{"formula": "Au₂Ba₃Bi₂", "sg": "#160", "xc": "r2SCAN+rVV10", "total magnetic moment per atom [μB per atom]": 0.00}
{"formula": "ClInTe", "sg": "#58", "xc": "r2SCAN+rVV10", "computed bandgap [eV]": 2.16}
{"formula": "AgGeSc", "sg": "#189", "xc": "r2SCAN", "formation energy [eV atom⁻¹]": -0.60}
{"formula": "Mg₂Se₃Sr", "sg": "#36", "xc": "r2SCAN", "total magnetic moment per atom [μB per atom]": 0.00}
{"formula": "Cu₃RbSe₂", "sg": "#164", "xc": "HSE06", "computed bandgap [eV]": 2.65}
{"formula": "Al₂Pd₃", "sg": "#139", "xc": "anisotropic Eliashberg theory in PBEsol", "T_c obtained by solving the anisotropic Eliashberg equations [K]": 0.1}
{"formula": "Ag₂Cl₂O₄Sr₃", "sg": "#139", "xc": "anisotropic Eliashberg theory in PBEsol", "T_c obtained by solving the anisotropic Eliashberg equations [K]": 0.0}
{"formula": "Cs3Bi2Br9", "sg": "P-3m1", "xc": "HSE06", "computed bandgap [eV]": 3.13, "observed": "band gap 2.5 eV"}
{"formula": "AuLi₂Sn₂", "sg": "#141", "xc": "r2SCAN", "hyperbolic bandwidth [eV]": 0.00, "chroma √(a*² + b*²)": 11, "CIE 1976 lightness (L*)": 65, "CIE a*": 4, "b* value": -10, "lowest plasma energy ħω_p over all polarisations [eV]": 4.14}
{"formula": "BaN₆", "sg": "#97", "xc": "r2SCAN", "atomic volume [Å³ per atom]": 17.2}
{"formula": "Cl₆HfTe₄", "sg": "#2", "xc": "HSE06", "computed bandgap [eV]": 1.55}
{"formula": "Te₃Zr", "sg": "#11", "xc": "r2SCAN+D4", "plasmonic figure of merit −ε′/ε″ at 633 nm": 0.00, "reflectance R at λ = 633 nm [%]": 39, "solar absorptance α_s (flat surface) [%]": 58}
{"formula": "zinc-blende CdS", "sg": "F-43m", "xc": "r2SCAN", "total magnetic moment per atom [μB per atom]": 0.00}
{"formula": "CuN₂PTh₂", "sg": "#194", "xc": "r2SCAN", "atomic volume [Å³ per atom]": 17.5}
{"formula": "LuMo₄Na₅O₁₆", "sg": "#88", "xc": "HSE06", "computed direct gap E_g^dir [eV]": 5.29}
{"formula": "brannerite-type CdV2O6", "sg": "C2/m", "case": "gap: HSE06, wavelength: 589, thickness: 500", "xc": "r2SCAN with independent particles and HSE06's gap, at 589 nm", "refractive index at 589 nm (for photon energies below the direct gap)": 2.42, "Δn at 589 nm (for hν < direct E_g)": 0.271}
{"formula": "Na3(CN2)(N3)", "sg": "P-1", "xc": "r2SCAN+rVV10", "calculated density [g/cm3]": 1.99, "E_coh [eV atom⁻¹]": 4.26}
{"formula": "antiperovskite InLa₃N", "xc": "r2SCAN", "calculated density [g/cm3]": 6.67, "E_compound − E_competing phases [meV per atom]": -79, "E_coh [eV atom⁻¹]": 4.83, "total density of states (TDOS) at E_F [per eV per atom]": 0.44, "observed": "density 6.821 g/cm³ (cubic, calculated from X-ray lattice parameter)"}
{"formula": "O₆ReV", "sg": "#99", "xc": "r2SCAN", "total magnetic moment per atom [μB per atom]": 0.00}
{"formula": "ThSi2-type BaGe₂", "xc": "r2SCAN, from the optical spectrum", "Drude plasma energy ħω_p [eV]": 2.75}
{"formula": "Ca₂H₆PdRh", "sg": "#225", "xc": "r2SCAN", "ρ_ph(300 K) along the best-conducting direction (r2SCAN) [micro-ohm cm]": 6.30, "ratio of the largest to the smallest principal resistivity calculated with r2SCAN": 1, "r2SCAN electron-phonon resistivity at 77 K in the Ziman approximation [micro-ohm cm]": 0.59, "phonon-limited TCR at room temperature [% per K]": 0.602, "τ_Drude (300 K, r2SCAN) [fs]": 34.4, "r2SCAN plasma frequency [eV]": 4.75}
{"formula": "LaLiS₂", "sg": "#10", "case": "spin polarisation off", "xc": "r2SCAN+rVV10", "formation energy [eV atom⁻¹]": -2.06}
{"formula": "BiCsF₆", "sg": "#148", "xc": "r2SCAN", "maximum zone-center phonon frequency without the nonanalytic correction [1/cm]": 551, "phonon frequency ω of the strongest Raman-active mode with 120 < ω < 400 cm⁻¹ [1/cm]": 229, "differential Raman cross-section per unit volume of the most intense peak between 120 and 400 cm⁻¹ [10⁻⁹ per cm and steradian]": 49.7, "Raman efficiency summed over all non-longitudinal modes between 120 and 400 cm⁻¹ [10⁻⁹ per cm and steradian]": 79.4, "Raman area ratio A_peak/A_total (strongest peak within 120–400 cm⁻¹ over full spectrum) [%]": 17}
{"formula": "ScZr", "sg": "#221", "xc": "r2SCAN", "atomic volume [Å³ per atom]": 23.6}
{"formula": "LuNaO₂", "sg": "#166", "case": "temperature: 300", "xc": "Boltzmann equation in PET-MAD, on a structure that the potential relaxed and DFT didn't", "Tr(κ_L)/3 at room temperature (BTE, ML interatomic potential) [W m-1 K-1]": 9.36, "BTE-calculated κ_latt in the direction of easiest heat flow at room temperature (ML interatomic potential) [W m-1 K-1]": 11.87, "min. principal κ_L (300 K, BTE, MLIP) [W m-1 K-1]": 4.33, "highest-to-lowest directional ratio of lattice thermal conductivity κ_l at room temperature obtained by solving the BTE with a machine learning potential (MLP)": 2.74, "MLIP-BTE average κ_lat at room temperature with no isotope scattering [W m-1 K-1]": 9.36, "phonon ⟨Γ/ω⟩ at room temperature (MLIP, BTE) [%]": 2.6}
{"formula": "Cs₃CuS₉Te", "sg": "#64", "xc": "r2SCAN+rVV10", "formation energy [eV atom⁻¹]": -0.64}
{"formula": "As₂Pd₇Y", "sg": "#139", "xc": "r2SCAN", "atomic volume [Å³ per atom]": 16.9}
{"formula": "AuLa₄Pt₂", "sg": "#43", "xc": "r2SCAN", "current spin polarisation (positive for majority spin) [%]": 0.0, "smallest unscreened plasma frequency for any polarisation direction [eV]": 1.44, "largest plasma energy ħω_p along any direction [eV]": 1.87, "resistivity–mean free path product [10⁻¹⁶ Ω m²]": 31.0, "(ρλ)_min (best transport axis) [10⁻¹⁶ Ω m²]": 24.9, "ρ_0λ along the worst transport axis [10⁻¹⁶ Ω m²]": 38.5}
{"formula": "CaSi₂Zn", "sg": "#63", "xc": "isotropic Eliashberg theory in PBEsol", "superconducting critical temperature T_c from the isotropic Eliashberg equations [K]": 1.7}
{"formula": "cubic F₆SiTl₂", "xc": "HSE06", "remark": "without LO-TO splitting", "maximum zone-center phonon frequency (no LO-TO splitting) [1/cm]": 720, "observed": "highest zone-centre phonon 690 cm⁻¹ (powder, ATR infrared spectroscopy)"}
{"formula": "Bi₂Li₂Y", "sg": "#164", "xc": "r2SCAN+rVV10, from the optical spectrum", "Drude plasma energy ħω_p [eV]": 3.62}
{"formula": "Lu₂O₆U", "sg": "#71", "xc": "r2SCAN", "atomic volume [Å³ per atom]": 12.0}